Simulation summary

compound  symmetry  system  functional  remark  largest spin moment on one atom [μB]  experimental value
Sr2MnWO6  P21/c  -  TASK  not the ground state  4.508  ordered moment 4.54 μB (for Mn, 2.4 K, neutron powder diffraction)
BaSrScFeO₆  F4̄3m  -  TM  -  2.279  -
CrAl  Fd-3m  -  mBEEF  -  3.008  -
MnNb₂Se₆  C2/m  -  HSE06 hybrid DFT  not the ground state  3.763  -
Mo3VO8  Pmm2  -  HSE06 hybrid DFT  doubtful  1.695  -
RbCr₅S₈  C2/m  biaxial ε_∥ = +1.5%, (001) plane  mTASK  -  3.429  -